First-principles data

DFT (r2SCAN) gives ordered Hf0.75Zr0.25O2 (Pm) a calculated widest gap near the Fermi level of 3.813 eV and a calculated gap between filled and empty levels of 3.813 eV.
hybrid DFT (HSE06) predicts that a Hg-on-Ga substitution (HgGa) in GaBP2 (Pmc21) (1 in 8) has a calculated widest gap near the Fermi level of 0.405 eV and a calculated gap between filled and empty levels of 0.000 eV.
hybrid DFT (HSE06) gives a Sn-on-Sb substitution (SnSb) in RaCdSbF (P4/nmm) (1 in 8) a calculated widest gap near the Fermi level of 0.499 eV and a calculated gap between filled and empty levels of 0.000 eV.
DFT (r2SCAN) gives Y2LuAlO6 (R-3) a calculated widest gap near the Fermi level of 4.745 eV and a calculated gap between filled and empty levels of 4.745 eV.
hybrid DFT (HSE06) predicts that a neutral F interstitial defect (F_i) in Mg5VO6 (C2/m) (36-atom cell) (remark: doubtful) has a calculated widest gap near the Fermi level of 1.618 eV.
DFT (r2SCAN) gives Mg2CdZnSe4 (Cm) a calculated widest gap near the Fermi level of 2.168 eV and a calculated gap between filled and empty levels of 2.168 eV.
hybrid DFT (HSE06) predicts that Tl2PdHg2Cl8 (C2/m) has a calculated widest gap near the Fermi level of 3.186 eV and a calculated gap between filled and empty levels of 3.186 eV.
hybrid DFT (HSE06) predicts that a Te-on-vanadium substitution (Te_V) in CaV2O6 (C2/m) (16.7% Te) has a calculated widest gap near the Fermi level of 2.654 eV, a calculated gap between filled and empty levels of 1.159 eV, a net spin moment of the cell of 1 μB and a largest spin moment on one atom of 0.210 μB.
hybrid DFT (HSE06) predicts that a Cd-on-Ag substitution (CdAg) (site 1 of 2) in BaAg2SnSe3Te (P1) (1 in 8) has a calculated widest gap near the Fermi level of 0.698 eV and a calculated gap between filled and empty levels of 0.000 eV.
hybrid DFT (HSE06) predicts that a Re-on-Lu substitution (ReLu) in M-type LuTaO4 (C2/c) (12.5% Re) has a calculated widest gap near the Fermi level of 2.353 eV, a calculated gap between filled and empty levels of 1.703 eV and a net spin moment of the cell of 2 μB.
r²SCAN50 predicts that a N-on-O substitution (NO) (3-fold site) in M-GdNbO4 (1 in 16) (remark: doubtful) has a calculated widest gap near the Fermi level of 5.776 eV. In experiments on GdNbO4 (C2/c), the optical gap is 4.93 eV (from a fit that allows for excitons, at an unstated temperature, by diffuse reflectance, on a powder).
hybrid DFT (HSE06) gives a neutral missing Br atom (VBr) (6-fold site) in K4GaBr5 (I4) (30-atom cell) a calculated widest gap near the Fermi level of 2.750 eV, a calculated gap between filled and empty levels of 1.204 eV, a net spin moment of the cell of 1 μB and a largest spin moment on one atom of 0.255 μB.
hybrid DFT (HSE06) gives a Bi-on-Pb substitution (BiPb) (next to 3 S and 3 Se) in Pb4S2SeTe (R-3m) (1 in 16) a calculated widest gap near the Fermi level of 0.744 eV and a calculated gap between filled and empty levels of 0.000 eV.
hybrid DFT (HSE06) predicts that P4N6O (Pnnm) has a calculated widest gap near the Fermi level of 6.042 eV and a calculated gap between filled and empty levels of 6.042 eV.
hybrid DFT (HSE06) gives Fr2LuAgBr6 (I4/mmm) a calculated widest gap near the Fermi level of 4.281 eV and a calculated gap between filled and empty levels of 4.281 eV.
HISS predicts that a Ni-on-Cu substitution (NiCu) (site 1 of 3) in Cu3Ga3Se2Te4 (C2) (1 in 6) has a calculated widest gap near the Fermi level of 1.690 eV, a calculated gap between filled and empty levels of 1.690 eV, a net spin moment of the cell of 1 μB and a largest spin moment on one atom of 0.949 μB.